We ran GFN1-xTB (tight binding) on GeSi₅C₅Sn (P3m1) and found that its mean atomic volume is 13.0 Å³/atom. When rock salt tungsten mononitride is calculated with PET-OMAD-S (machine-learned potential), the mean atomic volume is 10.0 Å³/atom. Experiment gives WN (P-6m2) a volume of 10.23 Å³/atom (diffraction). We ran SevenNet-0 (machine-learned potential) on Ba₂BiNbO₆ (P4/mmm) (under an applied pressure of 7.5 GPa) and found that its mean atomic volume is 15.4 Å³/atom. When TaNbO5 (Pm) (+2% biaxial strain in the (010) plane) is calculated with CHGNet 0.3.0 (machine-learned potential), the mean atomic volume is 14.7 Å³/atom.